Simulation summary

manganese selenide MnSe, thin film exposing the (001) face, about 8 Å thick | DFT (PBE) (remark: not the ground state) | density of states within about 0.2 eV of the Fermi level 0.305 states/eV per atom | spin polarisation near the Fermi level -21.51 % | largest spin moment on one atom 4.660 μB
Hg₂PBr (space group R3m), atomically thin sheet, 3 layers | PBE+D4 (remark: doubtful) | work function 3.77 eV
GeC₅ (space group P3m1), (11-20) surface, 8.3 Å film | HSE03 | ionization energy 5.16 eV
Sn₂CGe (space group R3m) | RPBE (remark: doubtful: it includes the strain energy of another functional's geometry) | energy of formation 0.64 eV/atom
t-ZrO₂, (100) surface, 9.1 Å film | DFT (PBE) | mean distance to the nearest neighbour 2.065 Å | distance between the film's outermost nuclei 7.388 Å | shortest distance between two atoms 2.014 Å
AuCuSnBi (space group P3m1), (11-20) surface, 4.4 Å film | DFT (PBE) | work function 4.30 eV
Ga₂Al₂P₃Cl₃ (space group C2) | PET-OMat-S (machine-learned potential) | shear modulus (Hill average) 26.95 GPa | Young's modulus (Hill average) 69.32 GPa | Poisson's ratio (Hill average) 0.286 | longitudinal speed of sound in a polycrystal 5.351 km/s | transverse speed of sound in a polycrystal 2.929 km/s | elastic Debye temperature 353.8 K
CGeSi₄ (space group Imm2) | DFT-LDA (remark: doubtful) | density of states within about 0.2 eV of the Fermi level 0.078 states/eV per atom
ordered FeSe₀.₇₅S₀.₂₅, atomically thin sheet | DFT (PBE) (remark: doubtful) | work function 4.29 eV
scandium aluminum oxide ScAlO₃ (space group R3c) | DFT (PBE) | energy of formation -3.21 eV/atom
SnSeS (space group Imma) | DFT-LDA (remark: doubtful: it includes the strain energy of another functional's geometry) | energy of formation -0.39 eV/atom
palladium nickel tin germanide Pd₄Ni₂Sn₂Ge (space group Pm) | r2SCAN meta-GGA | mean distance from Ge to its 9 nearest neighbours 2.548 Å | mean distance from Sn to its 9 nearest neighbours 2.687 Å
HfZr₃CN₃ (space group R3m), neutral Hf on the Zr site (Hf_Zr) (site 3 of 3), 32-atom cell | r2SCAN meta-GGA | mean outward shift of the defect site's first shell of neighbours -0.026 Å | largest shift of a host atom 0.031 Å
Ta4WC5 (space group R-3m) | DFT (PBE) | lattice constant a 3.153 Å | lattice constant c 38.61 Å
In₃GaAl₂As₂Sb₄ (space group C2) | MACE-MPA-0 (machine-learned potential) | energy of formation 0.03 eV/atom
WSSe (space group P-3m1), atomically thin sheet, 2 layers | rSCAN | electron affinity 3.53 eV
tin zinc oxide Sn₅ZnO₆ (space group Pm) | PBE+D3(BJ) | hole mass (harmonic mean over directions) 0.873 m_e | shear modulus (Hill average) 21.97 GPa | Young's modulus (Hill average) 54.86 GPa | Poisson's ratio (Hill average) 0.248
InGa2As2Sb (space group Cm), Ge substituting for Ga, under -1% of biaxial strain in the (001) plane (on the ordered crystal's own axes), 1 in 10 | r2SCAN meta-GGA (remark: doubtful) | substitution energy 1.24 eV
Sn2GeSe6 (space group R-3), sheet, 2 layers | PBE+D3(BJ) | ionization energy 5.80 eV
CdGa₄As₄S (space group R3m), (11-20) surface, 8.0 Å film | DFT (PBEsol) | surface energy 0.61 J/m2
cubic AlF₃, neutral Li in an interstitial position (Liᵢ), 32-atom cell | mBJ (remark: doubtful) | net spin moment of the cell 0.407 μB | largest spin moment on one atom 0.014 μB
indium arsenide InAs, thin film exposing the (110) face, about 9 Å thick, with P for the outermost As | DFT (PBEsol) | electron affinity 4.25 eV
CrB4 (space group Immm) | DFT (PBEsol) | lattice constant a 2.829 Å | lattice constant b 4.709 Å | lattice constant c 5.464 Å; vs expt.: a = 2.872, b = 4.748, c = 5.486 Å (293 K, diffraction, on the paper's own axes)
TeMoO₆ (space group P4/mmm) | DFT-LDA (remark: doubtful) | energy of formation -1.68 eV/atom